First-principles data

[PBE+D3(BJ)] trigonal MoReS3Te [P3m1], pressurized to 0.5 GPa: volumetric change = -1.059 %
[DFT-PBEsol] cubic FeNi [Pm-3m] (remark: doubtful): Fermi velocity averaged over the Fermi surface = 2.370 10⁵ m/s
[DFT-PBE] monoclinic CoGeNiSi [Pm], [001], [010] shear strain component = +2.25%: near-Fermi-level density of states (DOS, window half-width ≈ 0.2 eV) = 0.381 states/eV per atom
[SevenNet-l3i5 (machine-learned potential)] tetragonal ordered CsTa0.5Nb0.5O3 [P4/mmm]: stiffness matrix element C44 = 97.85 GPa, Voigt-Reuss-Hill Poisson ratio ν_VRH = 0.242, polycrystalline longitudinal elastic wave velocity vl = 6.564 km/s, polycrystalline transverse sound velocity = 3.827 km/s, Debye temperature ΘD from the average sound velocity = 519.8 K
[PET-OMAD-S (machine-learned potential)] Al2PAs [R3m] (remark: without LO-TO splitting): highest phonon wavenumber at q = 0 (without LO–TO splitting) = 437 cm^-1
[DFT-PBE] monoclinic MgMnOS [Cm]: E_form = -1.30 eV per atom
[PET-MAD-S 1.6 (machine-learned potential)] tetragonal As5B2Ga2In [I-4m2]: B0 = 82 GPa
[LAK] monoclinic In3LuO6 [Cm] (remark: doubtful: it includes the strain energy of another functional's geometry): E_form = -2.45 eV per atom
[DFT-PBEsol] TiTa2 [Fd-3m]: net magnetic moment μ = 0.27 μ_B/atom
[DFT-PBEsol] hexagonal ordered Sn0.5Ge0.5 [P6_3mc], ε = +2.4% along [0001], all other strain components zero: average distance from each atom to its closest neighbor = 2.659 Å, distance from tin to the closest atom in its first coordination shell = 2.659 Å, maximum first-shell Sn–neighbour separation r_max = 2.697 Å
[SevenNet-l3i5 (machine-learned potential)] rock-salt yttrium mononitride [Fm-3m]: polycrystalline longitudinal elastic wave velocity vl = 7.189 km/s, polycrystalline transverse sound velocity = 4.298 km/s, Debye temperature ΘD from the average sound velocity = 575.5 K
[DFT-PBEsol] zinc-blende Si0.5Ge0.5, (001) biaxial strain, ε = -0.75% (remark: without LO-TO splitting): highest phonon wavenumber at q = 0 (without LO–TO splitting) = 414 cm^-1 [experiment: Si0.5Ge0.5 (diamond-type random alloy, Fd-3m): highest zone-centre phonon 490 cm⁻¹ (film, 300 K, Raman scattering)]
[DFT-PBEsol] SeSnTe, two-dimensional (2D) nanosheet: near-Fermi-level density of states (DOS, window half-width ≈ 0.2 eV) = 0.401 states/eV per atom
[PET-OMat-S (machine-learned potential)] monoclinic GeO6Si2 [C2]: volume = 13.6 Å³/atom
[DFT-r2SCAN] orthorhombic AgCl2Li [Pmn2_1]: electron effective mass = 0.44 mₑ
[DFT-PBEsol] BaMnSb2 [I4/mmm], -0.75% uniaxial strain along [001]: volume = 28.7 Å³/atom [experiment: unstrained BaMnSb2 (I4/mmm): volume 31.22 Å³/atom (diffraction)]
[DFT-PBEsol] rhombohedral ordered GaAl0.5In0.5O3 [R3], pressurized to 4 GPa: unit cell dimension a = 5.042 Å, lattice constant c = 13.47 Å, calculated density = 6.336 g/cm3, average distance from each atom to its closest neighbor = 1.921 Å, distance from indium to the closest atom in its first coordination shell = 2.070 Å, maximum first-shell In–neighbour separation r_max = 2.273 Å
[DFT-PBE] trigonal AgCuIn [P3m1]: near-Fermi-level density of states (DOS, window half-width ≈ 0.2 eV) = 0.278 states/eV per atom, Fermi velocity averaged over the Fermi surface = 10.54 10⁵ m/s
[RPBE] orthorhombic Hf2Si4VZr [Pmm2]: near-Fermi-level density of states (DOS, window half-width ≈ 0.2 eV) = 0.509 states/eV per atom
[DFT-PBEsol] tetragonal InN4Sc2Y [I-4m2], -3% uniaxial deformation along [001]: average strain perpendicular to the loading direction = 0.826 %
[PET-OMAD-S (machine-learned potential)] orthorhombic SiSnTaZr [Pmmm], pressurized to 12 GPa: volume = 17.2 Å³/atom
[PET-OMat-S (machine-learned potential)] monoclinic ordered Hf0.25Ti0.75Si [P2_1/m]: E_form = -0.77 eV per atom
[LAK] C15 Co2Nb: near-Fermi-level density of states (DOS, window half-width ≈ 0.2 eV) = 1.435 states/eV per atom
[DFT-PBEsol] trigonal ordered Mg0.125Zn0.875O [P3m1], (0001) biaxial strain, ε = -1%: out-of-plane strain ε⊥ for the (0001) orientation = 1.022 %
[BLYP] GaAlO3 [R32], R32 order with 88% unlike pairs (remark: doubtful: it includes the strain energy of another functional's geometry): relative energy vs. R3c ordering = 13.36 meV/atom
[rev-vdW-DF2] hexagonal MoSe4Zr [P-6m2], (0001) biaxial strain, ε = +1%: ΔE vs. the undeformed cell = 2.350 meV/atom, avg. in-plane stress (+ = tension) = 1.694 GPa
[DFT-PBEsol] wurtzite gallium(III) nitride [P6_3mc]: volume = 11.4 Å³/atom [experiment: volume 11.52 Å³/atom (diffraction)]
[HSE06@PBE] Sb2SeTe2, two-dimensional (2D) nanosheet, uniaxial Δa/a0 = -0.5%, with a the shortest lattice vector: calculated E_gap = 1.15 eV
[DFT-PBEsol] hexagonal ordered Hf0.5Zr0.5 [P-6m2], (0001) biaxial strain, ε = -1%: unit cell dimension a = 3.137 Å, lattice constant c = 5.103 Å, calculated density = 10.30 g/cm3, average distance from each atom to its closest neighbor = 3.129 Å, distance from zirconium to the closest atom in its first coordination shell = 3.129 Å, maximum first-shell Zr–neighbour separation r_max = 3.137 Å
[DFT-PBEsol] cubic platinum silicide (PtSi) [P2_13]: calculated density = 12.60 g/cm3, average distance from each atom to its closest neighbor = 2.446 Å, unit cell dimension a = 4.900 Å, ⟨d⟩ from the Pt site to its 7 NNs = 2.613 Å [experiment: PtSi (MnP type, Pnma): density 12.4 g/cm³]
[DFT-PBE] Sr2ZrRuO6 [P4/mmm], at 10 GPa: volume = 12.8 Å³/atom
[PET-OMat-S (machine-learned potential)] trigonal ordered Ga0.5Al1.5BN3 [P31m]: B0 = 225 GPa